Simulation summary

compound	space group	case	theory	remark	result	experiment
cubic barium bismuth oxide (Ba₃BiO)	Pm3̄m, cubic	biaxial ε∥ = -1%, (111) plane	MN12-SX	-	N(E) within ~0.2 eV of EF 0.518 states/eV per atom	-
L10 MnGa	P4/mmm	-	r²SCAN+rVV10	not the ground state; doubtful: it relaxed to a cell whose proportions differ from the given one's by over 8%	N(E) within ~0.4 eV of EF 0.603 states/eV per atom; largest local spin magnetic moment μ_spin 3.781 Bohr magnetons; M_orb for the most magnetic atomic species 0.011 Bohr magnetons	-
rhombohedral CClN	R3m, rhombohedral	-	HISS+SOC	-	calculated energy band gap 8.14 eV	-
SrAgSb	P-6m2	-	vdW-DF3-opt2	-	formation energy from the elements -0.76 eV/atom	-
cubic rubidium lithium bismuth fluoride (Rb₂LiBiF₆)	Fm3̄m, cubic	-	HSE06	-	crystal density 4.959 g/cm3; mean distance to the closest neighbouring atom 2.330 Å; lattice parameter along the a axis 8.754 Å; average distance from the Bi site to its 6 nearest neighbors 2.255 Å	-
rhombohedral intermetallic MnFe₂Al₄	R3̄m, rhombohedral	-	LDA	-	N(E) within ~0.2 eV of EF 0.598 states/eV per atom; spin polarization near the Fermi level -17.89 %; largest local spin magnetic moment μ_spin 2.728 Bohr magnetons; MAE per atom (> 0 for easy axis) 0.047 meV/atom; magnetocrystalline anisotropy constant K (K > 0 for an easy axis) 0.569 MJ/m³; M_orb for the most magnetic atomic species 0.020 Bohr magnetons	-
rhombohedral AgCN	R3m, rhombohedral	biaxial ε∥ = -1%, (112̄0) plane	HSE06+D3	-	volume 20.0 Å³ per atom	-
trigonal ZrVS₂Se₂	P3̄m1, trigonal	biaxial ε∥ = +2%, (0001) plane	LDA	doubtful: the average over energy may be far from the value at the Fermi level itself, and can even change the other way	N(E) within ~0.2 eV of EF 0.392 states/eV per atom	-
cubic intermetallic La₃FeIn	Pm3̄m, cubic	-	PBEsol+U	-	volume 27.8 Å³ per atom	-
Ta6WMo5	Immm	-	r²SCAN+rVV10	-	formation energy from the elements -0.18 eV/atom	-
orthorhombic hafnium tin manganese nitride (HfSnMnN)	Cmcm, orthorhombic	-	r²SCAN+rVV10	-	N(E) within ~0.2 eV of EF 0.772 states/eV per atom	-
monoclinic Cu₂HgZrS₂Te₂	C2, monoclinic	-1.5% [001] uniaxial strain	HSE06	-	calculated energy band gap 1.02 eV	-
Y2Zr2Rh3	R-3m	+0.5% biaxial strain in the (0001) plane	PBEsol	-	N(E) within ~0.2 eV of EF 0.679 states/eV per atom; ΔE vs. the undeformed cell 0.341 meV/atom; half-trace of the in-plane stress tensor (compression negative) 0.647 GPa	-
TiCo2PtSi4	Pm	-	WC	-	N(E) within ~0.2 eV of EF 0.483 states/eV per atom	-
Cd2TaN3	C2/m	-	r2SCAN	-	calculated Eg (direct) 1.569 eV	-
monoclinic intermetallic Ir₃Rh₃Pt₂Al₈	C2/m, monoclinic	-	PBEsol	-	volume 13.5 Å³ per atom	-
hexagonal barium palladium oxide (BaPdO₃)	P6₃mc, hexagonal	at the lattice parameters of CaPdO₃	HSE06	-	mean distance to the closest neighbouring atom 2.133 Å; average distance from the Ba site to its 3 nearest neighbors 2.769 Å	-
tetragonal intermetallic Co₂NiAl	P4/mmm, tetragonal	-	PBEsol+DMFT	-	largest long-lived d-shell local moment in the paramagnetic state 0.729 Bohr magnetons; largest unscreened (instantaneous) d-shell local moment 1.544 Bohr magnetons; quasiparticle mass enhancement 2.113	-
rhombohedral Rb₂CaSe₂O₈	R3̄m, rhombohedral	(0001)-plane biaxial strain: -2.25%, cell clamped out of plane	TASK	-	calculated Eg (direct) 5.955 eV	-
cubic SiTe₂	Pa3̄, cubic	-1.6% [111] uniaxial strain	PET-OMAD-S (machine-learned potential)	-	ΔE vs. the undeformed cell 0.548 meV/atom; uniaxial stress (+ tensile, − compressive) -0.405 GPa	-
orthorhombic zinc gallium fluoride (ZnGaF₅)	Immm, orthorhombic	+3% [100] uniaxial strain	HSE06	-	lattice parameter along the a axis 3.823 Å; unit-cell parameter b 6.269 Å; c 7.555 Å; crystal density 4.220 g/cm3; mean distance to the closest neighbouring atom 1.886 Å; shortest F–neighbor distance in the first coordination shell 1.879 Å	-
wurtzite-derived beta-CuGaO₂	-	-1.6% [001] uniaxial strain	r2SCAN	-	strong-absorption onset (α = 10 μm⁻¹) 2.342 eV; reflectivity R(λ = 589 nm) 16.11 %; refractive index at a wavelength of 589 nm 2.251; extinction coefficient k at 589 nm 0.405; refractive index at a wavelength of 193 nm 1.904; extinction coefficient k at 193 nm 0.699	-
Kr	Fm-3m	at 4 GPa	GLLB-SC	-	average electron effective mass 0.40 m_e	Kr (solid, Fm-3m) at ambient pressure: electron mass = 0.5 m_e (from Wannier series of methyl iodide impurity, impurity absorption spectra)
triclinic C₁₆H₂₂Br₆F₂N₂Sn	P1̄, triclinic	-	rev-vdW-DF2	-	calculated energy band gap 1.71 eV	optical gap = 2.58 eV
Au3Mg	I4/mmm	-	PBEsol	-	volume 16.9 Å³ per atom	Au3Mg (Cmcm): volume = 16.92 Å³/atom (diffraction)
cubic intermetallic RhFe₇	Fm3̄m, cubic	-	LDA	-	N(E) within ~0.2 eV of EF 1.873 states/eV per atom; spin polarization near the Fermi level -15.83 %; largest local spin magnetic moment μ_spin 2.472 Bohr magnetons	-
tetragonal iron boride (Fe₃B₂)	P4/mbm, tetragonal	-	PBEsol	-	elastic modulus C13 203.1 GPa; elastic modulus C33 337.2 GPa; elastic modulus C44 201.3 GPa; largest local spin magnetic moment μ_spin 1.826 Bohr magnetons; MAE per atom (> 0 for easy axis) -0.020 meV/atom; magnetocrystalline anisotropy constant K (K > 0 for an easy axis) -0.392 MJ/m³	-
cubic intermetallic PtCo₂	Fd3̄m, cubic	-	PBEsol+SOC	-	net magnetic moment μ 1.28 μB/atom	-
Sn2PtS3Se3	P3m1	-0.5% uniaxial strain along [1-100]	rev-vdW-DF2	-	volume 22.8 Å³ per atom	-
Cs3TaO4	I-42m	-	rSCAN	-	formation energy from the elements -2.38 eV/atom	-
trigonal PbHg₃SSe₃	P3m1, trigonal	(0001)-plane biaxial strain: -4.5%, cell clamped out of plane	PBE0	doubtful	calculated energy band gap 1.41 eV	-
tetragonal intermetallic Zr₂AgNi₃In₂	P4̄m2, tetragonal	-	SevenNet-0 (machine-learned potential)	doubtful: it relaxed to a cell whose proportions differ from the given one's by over 8%	formation energy from the elements -0.33 eV/atom	-